Computed values

Formula  Space group  Theory  Average volume per atom [Å³ per atom]  expt.
TiV₂Ag₄  I4mm  r2SCAN  17  -
Ba₂Ga₂SnGeSb₆  Pm  r2SCAN  33  -
PtSiS  Pca2₁  r2SCAN  16  -
HfSHBr  R3m  PET-OMat-S+D3(BJ) (machine-learned potential)  17  -
Co₂AgCu  R-3m  PBEsol  12  -
SrTeO4  P2/c  MACE-MPA-0 (machine-learned potential)  15  SrTeO4 (Pbcn): volume 15.40 Å³/atom (295 K, diffraction)
MgHgZn2TeSe3  P1  r2SCAN  27  -
HfPd₈Al₂  Immm  r2SCAN  15  -